[GFN1-xTB (tight binding)] GeBi2Se4 (space group No. 166), pressure: 1 GPa: lowest zone-centre optic mode frequency (negative when imaginary) = -183.9 1/cm
[PBEsol+D3(BJ)] Ca2BiSbO6 (space group No. 148): cell volume per atom = 13.8 Å3/atom
[PET-OMAD-S (machine-learned potential)] NaAg3SnSe4 (space group No. 215): lowest zone-centre optic mode frequency (negative when imaginary) = -30.46 1/cm
[PET-OMAD-S (machine-learned potential)] ordered In1.5Al0.5NSb (space group No. 8): G_VRH = 24.09 GPa, E_VRH = 64.06 GPa, highest phonon frequency at q = 0 for the cell used in the calculation = 676.8 1/cm, Poisson's ratio from the Hill-averaged bulk and shear moduli = 0.330, aggregate compressional wave velocity V_P = 3.915 km/s, S-wave velocity of the polycrystalline material = 1.974 km/s
[r2SCAN+D3(BJ)-ATM] SrLaNaSSe2 (space group No. 63): computed lowest direct band-gap energy E_dir = 2.503 eV
[SevenNet-0 (machine-learned potential)] NiGaO3 (space group No. 194): lowest zone-centre optic mode frequency (negative when imaginary) = 61.70 1/cm
[DD-r2SCANH] Cs2CaCd2Se4 (space group C2/m): computed bandgap = 3.23 eV
[DFT (PBEsol)] LuBO3 (space group No. 59): cell volume per atom = 11.6 Å3/atom [measured: LuBO3 (R-3c): volume = 11.31 Å³/atom (diffraction)]
[r2SCAN+SOC] Nb5W3 (space group No. 123): near-Fermi-level density of states (DOS, window half-width ≈ 0.2 eV) = 0.860 states/eV per atom
[r2SCAN meta-GGA] PbSn2ZnS4 (space group No. 8), (100) plane strained biaxially by -3%: static relative permittivity = 22.4
[DFT (PBEsol)] TiTaWCu (space group No. 216): intrinsic resistivity at 300 K = 24.6 micro-ohm cm
[MACE-MPA-0+D3(BJ) (machine-learned potential)] CsScS2 (space group No. 194), -3% [1-100] uniaxial strain: lowest zone-centre optic mode frequency (negative when imaginary) = 52.14 1/cm
[r2SCAN meta-GGA] In6NP4As (space group No. 156), pressure: 0.5 GPa: change in cell volume = -0.694 %
[r2SCAN+D3(BJ)] AuGaSe2 (space group No. 121): static relative permittivity = 9.9
[GLLB-SC] Ba3SrNb2O9 (space group No. 164), +2% [11-20] uniaxial strain: computed bandgap = 5.46 eV
[HSE03] Zr4SbC2As (space group No. 187): computed bandgap = 0.00 eV
[r2SCAN meta-GGA] Y2PtAg (space group No. 38): cell volume per atom = 23.2 Å3/atom
[r2SCAN meta-GGA] LiHF (space group No. 12): cell volume per atom = 8.6 Å3/atom
[BLYP] CoMn7 (space group No. 225) (remark: doubtful: it includes the strain energy of another functional's geometry): formation energy per atom = 0.12 eV per atom
[rVV10] AlSCl (space group No. 156) (remark: without LO-TO splitting): ω_max(Γ) = 554 1/cm
[optB88-vdW] Mg2PbSiSb4 (space group I-4), +0.8% biaxial strain in the (001) plane (remark: doubtful: the gap is so narrow that the bands may be crossed or inverted): computed bandgap = 0.14 eV
[HSE06 hybrid DFT] ordered GaP0.25As0.25Sb0.5 (space group No. 156), same cell size and shape as In4PAsSb2: computed bandgap = 0.00 eV
[PET-OMat-S (machine-learned potential)] HfZrCr2Mo2 (space group Imm2): G_VRH = 59.54 GPa, E_VRH = 160.6 GPa, highest phonon frequency at q = 0 for the cell used in the calculation = 336.1 1/cm, enthalpy of mixing ΔH_mix from the F-43m end members HfZrCr4 and HfZrMo4 = 19.66 meV per atom, Poisson's ratio from the Hill-averaged bulk and shear moduli = 0.348, aggregate compressional wave velocity V_P = 5.215 km/s
[PBEsol+D3(BJ)] ordered MgS0.5Se0.25Te0.25 (space group No. 38) (remark: without LO-TO splitting): ω_max(Γ) = 347 1/cm
[DFT (PBEsol)] Cu4SnAs10 (space group No. 160), same cell size and shape as Cu4SnP10: near-Fermi-level density of states (DOS, window half-width ≈ 0.4 eV) = 0.209 states/eV per atom
[r2SCAN meta-GGA] LaAlSe2 (space group No. 11): cell volume per atom = 24.5 Å3/atom
[DFT (PBEsol)] TiCd2 (space group No. 191): elastic modulus C12 = 81.39 GPa, elastic modulus C13 = 46.62 GPa, elastic modulus C33 = 163.4 GPa, elastic modulus C44 = 39.67 GPa, maximum local spin moment = 0.143 μ_B, Poisson's ratio from the Hill-averaged bulk and shear moduli = 0.288
[HSE06 hybrid DFT] cubic Laves phase TaCr2, +2% uniaxial deformation along [111], cell otherwise fixed (remark: without LO-TO splitting): ω_max(Γ) = 401 1/cm
[PET-MAD-S 1.6 (machine-learned potential)] Mg3SSe2 (space group Immm): cell volume per atom = 19.6 Å3/atom
[AM05] TiHfNbC3 (space group No. 44): cell volume per atom = 11.1 Å3/atom
[DFT (PBEsol)] ordered In0.2Al0.8P (space group No. 8) (remark: doubtful): CBM effective mass = 0.34 m₀
[r2SCAN meta-GGA] wakefieldite (YVO4), (001) plane strained biaxially by -3%: static relative permittivity = 11.3 [measured: unstrained YVO4 (I41/amd): static permittivity = 11.03 (polycrystal, microwave TE01δ resonator)]